According to PBEsol, Mg2Pt (Fm-3m) (in the PtIn2 lattice) (remark: without LO-TO splitting) has a top optical phonon of 239 cm-1.

According to PET-MAD-S 1.6 (machine-learned potential), MnP-type NiSi (Pnma) (+1% biaxial strain parallel to (001)) has a volume of 12.0 Å³/atom. In the lab, unstrained NiSi (Pnma) shows a volume of 12.10 Å³/atom (diffraction).

At the PBE level, NiNa2F6 (Fm-3m) shows a lattice constant a of 7.688 Å, a density of 3.196 g/cm³ and a mean distance to the nearest neighbour of 2.005 Å.

According to r²SCAN, ordered ZnS0.5Se0.5 (P-4m2) has a calculated smallest direct gap of 2.175 eV.

At the MACE-MPA-0 (machine-learned potential) level, SiAs2O7 (P6_3/m) (remark: without LO-TO splitting) shows a top optical phonon of 987 cm-1.

According to r²SCAN, Mg3Bi (Pm-3m) (on the lattice of Mg3Sb) has a bulk modulus of 56 GPa.

According to vdW-DF, B1 ZnO has an energy of formation of -1.58 eV/atom. When ZnO (wurtzite, P63mc) is measured, the formation enthalpy is -350 kJ/mol (300 K).

According to PBE, Ca4As2S (P3m1) (remark: doubtful: it includes the strain energy of another functional's geometry) has an energy of formation of -1.04 eV/atom.